Computed values

Formula; Space group; Case; Method; Remark; Result; expt.
intermetallic TaMnCoAl; F-43m; -; PET-OMat-S+D3(BJ) (machine-learned potential); -; "frequency of the lowest Γ-point optical mode (negative values denote imaginary frequencies) 210.1 1/cm; average lattice thermal conductivity at 300 K 29.17 W/(m·K); isotopically pure lattice thermal conductivity κ_pure at 300 K, averaged over x, y and z 29.17 W/(m·K)"; -
Ta2WTiC2 (tantalum tungsten titanium carbide); Pm; -; DFT-r2SCAN; -; mean bond length between the Ti site and its 3 nearest neighbours 2.133 Å; -
PdRuF6 (palladium ruthenium fluoride); R-3; under biaxial strain of +0.5% in the (0001) plane; DFT-r2SCAN; -; strain perpendicular to the (0001) plane -0.451 %; -
AgTlTe (silver thallium telluride); P4/nmm; -; PET-OMat-S (machine-learned potential); -; heat of formation -0.23 eV atom⁻¹; AgTlTe (Pnma): formation enthalpy = -62.8 kJ/mol (298 K, EMF)
NaRhTe2 (sodium rhodium telluride); R-3m; -; DFT-r2SCAN; -; heat of formation -0.67 eV atom⁻¹; -
intermetallic Pd2InGa; P4/mmm; -; DFT-PBEsol; -; θD from the mean sound velocity 252.2 K; -
orthorhombic tridymite (SiO2); C2221; at 4.5 GPa; DFT-PBEsol; without LO-TO splitting; ω_max(Γ) 1251 1/cm; SiO2 (rutile (stishovite), P42/mnm) at ambient pressure: highest zone-centre phonon = 967 cm⁻¹ (Raman scattering)
PtSe2 (platinum selenide); Fd-3m; -; r2SCAN0; -; computed energy band gap 2.03 eV; PtSe2 (1T, P-3m1): band gap = 0.62 eV (film, bilayer, scanning tunneling spectroscopy)
intermetallic Mg4Pt3AuGa2; C2; under biaxial strain of +2% in the (001) plane; HSE12s; -; computed energy band gap 0.00 eV; -
CsVOBrCl3; P1; -; r2SCAN-L; -; computed energy band gap 1.02 eV; -
intermetallic Pd5In; R32; lattice parameters set to Ag5In values; DFT-r2SCAN; -; "basal-plane resistivity due to electron-phonon scattering at 300 K 13.30 μΩ·cm; phonon contribution to the c-axis resistivity at 300 K 24.69 μΩ·cm; e-ph coupling constant 0.234; electronic MFP λe (T = 300 K) 9.751 nm"; -
intermetallic Ti6W3Ni2Pd; Immm; -; optPBE-vdW; -; N(E) within ~0.4 eV of EF 0.683 states/eV per atom; -
intermetallic La2IrAg; P4/mmm; -; MACE-MPA-0 (machine-learned potential); without LO-TO splitting; ω_max(Γ) 129 1/cm; -
intermetallic Lu3Pd6Ag2Au; C2/m; -; r2SCAN+SOC; -; "N(E) within ~0.4 eV of EF 0.295 states/eV per atom; mixing enthalpy with respect to P4/mmm LuPd2Ag and P4/mmm LuPd2Au -1.009 meV atom⁻¹"; -
Zn2GeSiN4; I-4; under biaxial strain of -1% in the (001) plane; DFT-PBEsol; -; "energy relative to the unstrained structure 1.965 meV atom⁻¹; avg. in-plane stress (+ = tension) -2.623 GPa"; -
K2BaSrI6; R3; -0.5% biaxial strain in the (0001) plane; DFT-PBEsol; without LO-TO splitting; ω_max(Γ) 120 1/cm; -